ordered Cd0.5Hg0.5S0.25Se0.75 (space group Pm); WC (remark: doubtful: it includes the strain energy of another functional's geometry); ΔHf: -0.39 eV per atom
ordered Ge0.5Si0.5O2 (space group Cmmm); rMS-RPBEl; mean atomic volume: 8.7 Å³/atom
MgTe (space group Fm-3m); PBEsol; mean atomic volume: 25.8 Å³/atom [measured: MgTe (P63mc): volume = 32.42 Å³/atom (diffraction)]
TlIrTe2 (space group P-3m1); LDA (VWN); calculated VBM–CBM gap: 0.00 eV
chalcopyrite MgSiP2 (space group I-42d), at 1.5 GPa; HSE06; calculated VBM–CBM gap: 1.95 eV [measured: MgSiP2 (chalcopyrite, I-42d) at ambient pressure: band gap = 2.03 eV]
ordered ZnGa0.5Al0.5 (space group C2/m), at 4 GPa; HISS (remark: without LO-TO splitting); top zone-centre optical mode: 282 cm⁻¹
Ta4Nb4MnFe (space group Cmmm), +0.8% [010] uniaxial strain; PBEsol (remark: without LO-TO splitting); top zone-centre optical mode: 252 cm⁻¹
chalcopyrite AgAlS2, (001) biaxial strain, ε = +2.4%; PET-OMAD-S (machine-learned potential); mean atomic volume: 20.9 Å³/atom [measured: unstrained AgAlS2 (I-42d): volume = 20.80 Å³/atom (diffraction)]
Sc3AlN (space group Cmmm); PBEsol; mean atomic volume: 16.9 Å³/atom
La3SnO (space group Pm-3m), (001) biaxial strain, ε = -0.8%; r2SCAN; density of states N(E) averaged over approximately EF ± 0.2 eV: 0.927 states/eV per atom; strain-induced change in total energy: 1.541 meV per atom; direction-averaged in-plane stress σip (positive for tension): -1.224 GPa
galena (PbS) (space group Fm-3m); PBEsol; lattice parameter a: 5.908 Å; ρ_calc: 7.707 g/cm³; mean nearest-neighbour distance: 2.954 Å; avg. distance from S to its 6 NNs: 2.954 Å [measured: a = 5.91 Å (rock-salt, 298 K), density = 7.6 g/cm³ (galena)]
ordered CdSe0.5S0.5 (space group P3m1), m/n superlattice, m = 1, n = 1; r2SCAN; ρ_calc: 5.147 g/cm³; mean nearest-neighbour distance: 2.574 Å; lattice parameter a: 4.249 Å; lattice parameter c: 6.930 Å; avg. distance from S to its 4 NNs: 2.566 Å; avg. distance from Se to its 4 NNs: 2.639 Å
MgAgIn (space group F-43m); PET-OMAD-S (machine-learned potential); mean atomic volume: 22.6 Å³/atom
HfGe (space group Cmcm); r2SCAN; electron-phonon resistivity at 300 K: 27.2 μΩ·cm [measured: HfGe (Pnma): resistivity = 160 μΩ cm (polycrystal, 293 K, four-probe)]
SrTiPd2Al (space group I-4m2); MACE-MPA-0 (machine-learned potential); ΔHf: -0.59 eV per atom
SrPbCdO2ICl (space group Cm); HSE06; calculated direct gap Eg,dir: 3.993 eV
Pb3Sn3S2Se4 (space group P-3m1), [1-100] axis strained by +2.25%, remaining dimensions unchanged; HISS+SOC; calculated VBM–CBM gap: 0.00 eV
Hf4ZnAlO2 (space group P-6m2); HSE06 (remark: doubtful: it includes the strain energy of another functional's geometry); ΔHf: -1.21 eV per atom
NaMg2AlTe4 (space group I-42m); r2SCAN; harmonic mean of the directional hole effective masses: 0.514 m_e
Y3RuAl3Si2 (space group P-62m); PBEsol (remark: without LO-TO splitting); top zone-centre optical mode: 349 cm⁻¹
Mg2SnPbS2Se2 (space group Cm), +1% uniaxial strain along [001]; PET-OMAD-S (machine-learned potential); strain-induced change in total energy: 0.396 meV per atom; stress along the uniaxial loading direction (positive for tension): 0.581 GPa
Na2CdGeTe2Se2 (space group C2); r2SCAN (remark: without LO-TO splitting); top zone-centre optical mode: 278 cm⁻¹
TaRhRu2 (space group I-4m2), on the lattice of TaRhCu2; HSE06; calculated VBM–CBM gap: 0.00 eV
wolframite-type ScNbO4 (space group P2/c); r2SCAN+D3(BJ); minimum optical phonon frequency ω_min at the Γ point (imaginary modes negative): 142.1 cm⁻¹; orientationally averaged electronic relative permittivity εr,∞: 4.986; n_avg (long-wavelength limit, mean over directions): 2.233
Y2Cu3Zn (space group R-3m), using the Y2Ir3Zn cell parameters; r2SCAN; c-axis resistivity scaling figure of merit (ρ0λ): 10.03 10⁻¹⁶ Ω m²
Na2Bi2O2SSe (space group P4mm); HSE06+D3(BJ); calculated direct gap Eg,dir: 2.190 eV; harmonic mean of the directional hole effective masses: 0.697 m_e
ordered Mo0.5W0.5V4 (space group P-1); PET-OMat-S (machine-learned potential); GH: 27.44 GPa; modulus of elasticity (Hill average): 78.43 GPa; highest Γ-point phonon frequency of the simulation cell: 249.7 cm⁻¹; E_mix (ref. MoV4 and WV4, both I4/m): 0.431 meV per atom; VRH Poisson's ratio: 0.429; longitudinal sound velocity vl (polycrystalline): 5.202 km s⁻¹
ordered GeS0.5Se1.5 (space group Cm); r2SCAN+D3(BJ); calculated VBM–CBM gap: 1.42 eV
L10 CoPt (space group P4/mmm), +2% [001] uniaxial strain; optB88-vdW; mean atomic volume: 13.6 Å³/atom [measured: unstrained CoPt (P4/mmm): volume = 13.34 Å³/atom (diffraction)]
RbSnInBr6 (space group P312); optPBE-vdW; average electron effective mass: 0.82 m_e
IrB (space group P-6m2); HSE06 (remark: without LO-TO splitting); top zone-centre optical mode: 563 cm⁻¹
LiZrCu4 (space group F-43m), +3% shear strain between [110] and [001]; r2SCAN; minimum optical phonon frequency ω_min at the Γ point (imaginary modes negative): 114.8 cm⁻¹